First-principles data

Experimentally, CaS (Fm-3m) has a volume of 23.03 Å³/atom (diffraction). r2SCAN gives rock-salt calcium sulphide a volume of 23.2 Å3/atom.
When unstrained Cu2ZnSnSe4 (I-42m) is measured, the volume is 22.93 Å³/atom (diffraction). PBEsol gives stannite CZTSe ((100) biaxial strain, ε = +1%) a volume of 22.9 Å3/atom.